Q: What does PBE give for CuPt-ordered Ga2PAs (R3m)?
A: The theoretical band gap E_g is 1.02 eV.
As measured, Ga2PAs (alloy, F-43m) has a band gap of 2.0 eV (300 K).

Q: What does PET-OMAD-S (machine-learned potential) give for barium scandium silver antimonide (BaScAg2Sb4) (P4mm, tetragonal)?
A: The C44 is 27.47 GPa.

Task: estimate the PBEsol result for Cu3Au-type MnNi3 (biaxially strained by +1% in the (111) plane).
Answer: theoretical band gap E_g 0.00 eV
In the lab, unstrained MnNi3 (ordered fcc, Pm-3m) shows a band gap of 0 eV (metallic, no gap).

Q: What does r2SCAN give for the Fe-Pt-Pd compound Fe6PtPd (P4/mmm, tetragonal)?
A: The density of electronic states g(E) within roughly 0.2 eV on either side of the Fermi level is 0.956 states/eV per atom, the spin polarization near E_F is -72.62 % and the largest local spin magnetic moment μ_spin is 3.026 Bohr magnetons.